Simulation summary

copper iridium sulfide (CuIrS₂) in R3̄m by HSE12s → calculated energy band gap 2.23 eV
HfPt2Cu, (100) film, about 8 Å thick ({110} on the underlying tetragonal axes), with Ag for the outermost Cu by r2SCAN meta-GGA → calculated energy band gap 0.00 eV
Ba₆SiGeO₂ in I4̄2m by r²SCANh → calculated energy band gap 0.53 eV
ordered Zr₀.₈Ti₀.₂N in I4/m by r2SCAN meta-GGA → calculated energy band gap 0.00 eV
Si₂Te in Cmcm by HSE06 hybrid DFT → calculated energy band gap 0.00 eV
intermetallic Fe₅Co₃Pd₂ in P4/mmm, (101) surface plane, 10.8 Å thick film by HSE06 hybrid DFT → calculated energy band gap 0.00 eV
wurtzite-stannite ZnAg₂GeS₄, (010) surface plane, 13.9 Å thick film by HSE06 hybrid DFT → calculated energy band gap 2.14 eV; vs experiment: bulk ZnAg2GeS4 (tetragonal, I-42m): band gap 2.5 eV
intermetallic TaPt₂ in Cmcm, (001) surface plane, 11.8 Å thick film by HSE06 hybrid DFT → calculated energy band gap 0.00 eV
beryllium zinc sulfide (BeZn₄S₅) in I4̄m2, (100) surface plane, 5.6 Å thick film by mBEEF → calculated energy band gap 2.70 eV
intermetallic LaRhSn₂ in Cmcm, (100) surface plane, 6.8 Å thick film by HSE12s → calculated energy band gap 0.00 eV
Pd2Te3 in R-3m by DFT (PBEsol) → calculated energy band gap 0.00 eV
La₆CSb₂, slab cut parallel to the (111) plane, approximately 12 Å thick, indexed in the ordered unit cell, with Y on the outermost La sites by rev-vdW-DF2 → calculated energy band gap 0.00 eV
intermetallic IrCoNi₂Al₄ in I4mm by HSE06 hybrid DFT → calculated energy band gap 0.00 eV
intermetallic Nb₂Fe₃Al in P6₃/mmc by HSE06 hybrid DFT → calculated energy band gap 0.00 eV
intermetallic Zr₃Au in P4/mmm, (110) surface plane, 9.0 Å thick film by HSE06 hybrid DFT → calculated energy band gap 0.00 eV; vs experiment: bulk Zr3Au (Pm-3n): band gap 0 eV (a metal, no gap)
ordered Sr₀.₅Ca₂.₅Mg₂ in P4/mmm, (110) surface plane, 5.6 Å thick film by DFT (PBEsol) → calculated energy band gap 0.00 eV
intermetallic Au₆Ag₅Cu in Immm, (001) surface plane, 18.2 Å thick film by HSE12s → calculated energy band gap 0.00 eV
intermetallic Ti₂NbWCu₂ in P4mm by AM05 → calculated energy band gap 0.00 eV
K₃H₂F in Immm, (100) surface plane, 5.8 Å thick film by r2SCAN meta-GGA → calculated energy band gap 3.19 eV
yttrium indium nitride (Y₆In₂N) in Fm3̄m, (111) surface plane, 16.6 Å thick film by HSE06 hybrid DFT → calculated energy band gap 0.00 eV
Sc5AsSe4 in Immm, (100) surface, 7.6 Å film by HSE06 hybrid DFT → calculated energy band gap 0.00 eV
Au2Zn3 in Fdd2, (100) surface, 4.6 Å film by r2SCAN meta-GGA → calculated energy band gap 0.00 eV
intermetallic CoPdNi₂ in P6̄m2 by HSE06 hybrid DFT → calculated energy band gap 0.00 eV
strontium bismuth vanadium oxide (SrBiVO₅) in P1̄ by DFT (PBEsol) → calculated energy band gap 2.72 eV
intermetallic MgNbOsGa in F4̄3m by HISS+SOC → calculated energy band gap 1.03 eV
GaSnBi in I4mm by DFT (PBEsol) → calculated energy band gap 0.00 eV
intermetallic Ti₆V₆Cr₂Cu in Fmmm by DFT (PBEsol) → calculated energy band gap 0.00 eV
intermetallic GaAl₅ in P6̄m2, (112̄0) surface plane, 4.3 Å thick film by HISS+SOC → calculated energy band gap 0.00 eV
Mn3IrRhSe8 in Cm by PBEsol+DMFT (remark: not the ground state) → calculated energy band gap 0.00 eV
CeRuSn in C2/m by HSE06 hybrid DFT → calculated energy band gap 0.00 eV
CsSrCl₃ (cesium strontium chloride) in P4/mbm by HSE06 hybrid DFT → calculated energy band gap 6.49 eV
MoNaO₃F in P2₁/m by HSE06@PBE → calculated energy band gap 5.12 eV